SCAN+rVV10 predicts that TiNb$_6$Ga in Amm2 (remark: doubtful: it includes the strain energy of another functional's geometry) has an E$_f$ of -0.12 eV atom⁻¹.
r2SCAN+D3(BJ) predicts that triclinic C₆H₁₂AgN₂O₈ in P1̄, triclinic (+1.2% equibiaxial strain in (001)) has a DOS within ~0.4 eV of E$_F$ of 0.097 states/eV per atom, an E(ε) − E(0) of 0.242 meV/atom and a direction-averaged in-plane stress σ$_{ip}$ (positive for tension) of 0.377 GPa.
DFT-PBEsol predicts that α-PbO2-type GeO2 in Pbcn (-2% biaxial strain in the (010) plane) has a cell volume per atom of 9.0 Å³/atom. Measurements on unstrained GeO2 (P42/mnm) find a volume of 9.26 Å³/atom (diffraction).
DFT (r2SCAN) gives ScHfN in P-6m2 (at p = 7.5 GPa) a dilatation ΔV/V of -4.836 %.